low quartz (O2Si), (0001) surface plane, 9.1 Å film | TPSS | computed band gap: 4.07 eV [experiment: bulk O2Si (hexagonal, P3121): band gap 8.9 eV (direct)]
O3PbTi in Amm2 | PBE | computed band gap: 2.23 eV
WZ AlAs, (10-10) surface plane, 3.5 Å film | PBEsol | computed band gap: 2.41 eV [experiment: bulk AlAs (F-43m): band gap 2.15 eV (300 K)]
CuHgI4Li in P222 | PBE0 | computed band gap: 2.12 eV
LaThZn in Ima2 | PBEsol | computed band gap: 0.00 eV
Bi4STe5, two-dimensional (2D) nanosheet | HSE06 | computed band gap: 1.44 eV
Al4P3Sb in P-43m | r²SCAN | computed band gap: 0.87 eV
Ni4ZnCdO8 in I-4 | PBE | computed band gap: 0.00 eV
Ge2STe in Cm | HSE06 | computed band gap: 1.04 eV
AsS3SbY4 in P-6m2 | r²SCAN | computed band gap: 0.00 eV
GeSiTi2 in Pmn21 | rSCAN | computed band gap: 0.00 eV
Br4Cl4TaY in P2 | LDA | computed band gap: 1.29 eV
Tl3As5O9 in P31m | SCAN | computed band gap: 3.01 eV
GaInSe2 in R3m, two-dimensional (2D) nanosheet, 3 layers | HSE06@PBE | computed band gap: 1.34 eV
SnS2 in Fd-3m, (001) surface, 5.2 Å film | revTPSS | computed band gap: 1.56 eV [experiment: bulk SnS2 (P-3m1): band gap 2.28 eV (single crystal, 300 K, indirect, XPS and IPES)]
argutite (GeO2), (110) surface plane, 9.4 Å film | r2SCAN+D3(BJ)-ATM | computed band gap: 2.09 eV [experiment: bulk GeO2 (rutile, P42/mnm): band gap 4.6 eV (single crystal, spectroscopic ellipsometry)]
GeSe2Sn in P21/m, two-dimensional (2D) nanosheet, 2 layers | HSE06@PBE | computed band gap: 1.15 eV
SeTeW in C2/m, two-dimensional (2D) nanosheet, 1 layer | HSE06@PBE | computed band gap: 1.87 eV
GaP, (110) surface plane, 11.7 Å film | PBE0@PBE | computed band gap: 2.52 eV [experiment: bulk GaP (cubic, F-43m): band gap 2.26 eV (300 K)]
CoNi2Si6 in P-3m1, (11-20) surface plane, 5.7 Å film | LDA | computed band gap: 0.00 eV
CaH3Li in Pm-3m | r²SCAN | computed band gap: 1.84 eV
MnPt3, (111) thin film, about 9 Å thick, with Mo for the outermost Mn | PBE | computed band gap: 0.00 eV
Al5GaSe3Te3, two-dimensional (2D) nanosheet | HSE06@PBE | computed band gap: 2.52 eV
Mg2N4SiSn in I-4, (100) surface plane, 11.8 Å film | TPSS | computed band gap: 0.21 eV